Q: What does hybrid DFT (HSE06) give for Mn2GeO6 in P4_2/mnm, no. 136?
A: The computed smallest valence-to-conduction band separation at the same k-point is 2.23 eV.

Q: What does DFT (r2SCAN) give for a (10-1) slab of Ag15Mg8InGe8Se32 in P2, no. 3 (remark: may be polar)?
A: The γ_surf is 0.41 J m-2.

Task: estimate the DFT (r2SCAN) result for Ni8IrAl8Si2 in R3m, no. 160.
Answer: compression modulus 176 GPa

Q: What does hybrid DFT (HSE06) give for CaBePF in P4/nmm?
A: The computed bandgap is 2.03 eV.

Q: What does DFT (r2SCAN) give for BaCeO(O2)2 in Pmmm, no. 47?
A: The compression modulus is 118 GPa.

Q: What does the study of a defect (r²SCAN+rVV10, against HSE06's band edges) give for the Ge_As defect in Bi7As9O24 in P1, no. 1?
A: The energy of formation of the defect with the Fermi energy at the gap centre, in the growth limit that favours it is 0.79 eV.

Q: What does DD-RSH-CAM with spin-orbit coupling give for Li2HgGeO4 in Pmn2_1, no. 31?
A: The computed bandgap is 4.18 eV.

Q: What does DFT (r2SCAN) give for YNb2O6 in Pmc2_1, no. 26?
A: The crystallographic density Dx is 5.26 g/cc, the decomposition energy (negative if stable) is 69 meV/atom, the cohesive energy is 6.95 eV/atom and the electronic density of states at the Fermi level N(EF) is 0.20 per eV per atom.

Task: estimate the DFT (r2SCAN) result for YAu3 in Cmcm, no. 63.
Answer: crystallographic density Dx 13.64 g/cc, decomposition energy (negative if stable) 50 meV/atom, cohesive energy 4.31 eV/atom and electronic density of states at the Fermi level N(EF) 0.39 per eV per atom

Q: What does DFT (r2SCAN) give for Hf3Mo2Si3 in P6_3/mcm, no. 193?
A: The mean atomic volume is 16.5 Å³/atom.

Q: What does DFT (r2SCAN) give for AuBe5-type ZrNi5 in F-43m?
A: The shear elastic modulus is 98 GPa and the modulus of elasticity is 252 GPa.
Experimentally, ZrNi5 (F-43m) has a Young's modulus of 250.2 GPa (polycrystal, film, nanoindentation).

Q: What does hybrid DFT (HSE06) give for SiO2 in I-42d?
A: The computed bandgap is 7.71 eV.
Experiment gives SiO2 (phase not stated) a band gap of 9.0 eV (indirect).

Q: What does DFT (r2SCAN) give for MgZn2BeS4 in Pc?
A: The shear elastic modulus is 35 GPa and the modulus of elasticity is 91 GPa.

Task: estimate the DFT (r2SCAN) result for TiV4Ag in P4/nmm.
Answer: crystallographic density Dx 6.79 g/cc, decomposition energy (negative if stable) 17 meV/atom, cohesive energy 4.37 eV/atom and electronic density of states at the Fermi level N(EF) 1.16 per eV per atom

Task: estimate the DFT (r2SCAN) result for SrNb2O4 in Pbcm, no. 57.
Answer: crystallographic density Dx 5.95 g/cc, decomposition energy (negative if stable) 22 meV/atom and cohesive energy 6.59 eV/atom

Task: estimate the DFT (r2SCAN) result for Ti3V2Si3 in P6_3/mcm, no. 193.
Answer: formation energy -0.80 eV/atom

Q: What does DFT (r2SCAN) give for SrNbO3 in Cmcm, no. 63?
A: The computed bandgap is 0.00 eV.

Q: What does DFT (r2SCAN) give for a (102) slab of Mn4RuSiB2 in I4/mcm, no. 140?
A: The γ_surf is 2.15 J m-2.

Q: What does r²SCAN+rVV10 give for a (20-21) slab of ThCo in P6_3/mmc, no. 194 (spin polarisation off)?
A: The workfunction is 3.14 eV.

Task: estimate the DFT (r2SCAN) result for SnSbTe3 in R3m, no. 160.
Answer: compression modulus 24 GPa

Task: estimate the r²SCAN+U result for Rh2Mo3O12 in Pbcn.
Answer: formation energy -1.62 eV/atom

Task: estimate the r²SCAN+rVV10 result for In in Pm-3n, no. 223.
Answer: formation energy 0.05 eV/atom

Task: estimate the DD-r²SCANH with spin-orbit coupling result for Ge2S3 in P-31m, no. 162.
Answer: lowest direct band-to-band transition energy minus band gap in DD-r2SCANH 0.00 eV

Task: estimate the r²SCAN+D4 result for a (102) slab of BiCuS2 in Pnma, no. 62.
Answer: γ_surf 0.51 J m-2

Q: What does hybrid DFT (HSE06) give for Tb4As2Se3 in Cm, no. 8 (remark: 4f levels left out)?
A: The computed smallest valence-to-conduction band separation at the same k-point is 1.38 eV and the computed band gap including spin-orbit coupling is 0.60 eV.

Q: What does DFT (r2SCAN) give for Li3SbO4 in I-43m?
A: The crystallographic density Dx is 4.55 g/cc, the decomposition energy (negative if stable) is 40 meV/atom and the cohesive energy is 4.29 eV/atom.

Task: estimate the band alignment (HSE06, as a correction to r²SCAN) result for a (110) slab of Sr2ScTaSi2O10 in P-1, no. 2 (against: GaN).
Answer: HSE06 CBO vs. GaN 1.11 eV, HSE06 hole injection barrier from GaN 1.25 eV and HSE06 limiting barrier height from GaN at the most stable surface 1.11 eV

Q: What does DFT (r2SCAN) give for Ge2MoN4 in P-6m2, no. 187?
A: The formation energy is -0.34 eV/atom.

Q: What does G0W0 with spin-orbit coupling give for HgBeTe2 in Pna2_1, no. 33?
A: The computed bandgap is 1.87 eV.

Task: estimate the hybrid DFT (HSE06) result for wolframite InTaO4 in P2/c, no. 13.
Answer: magnetization M 0.00 μ_B/atom

Task: estimate the DFT (r2SCAN) result for CsBa11Th4Au24Zn8 in P6/mmm, no. 191.
Answer: formation energy -0.68 eV/atom

Q: What does the study of adsorption in HSE06+D4 (starting from r²SCAN's structures) give for a (10-11) slab of NbN in P-62m, no. 189?
A: The HSE06+D4 adsorption energy of hydrogen is -1.04 eV.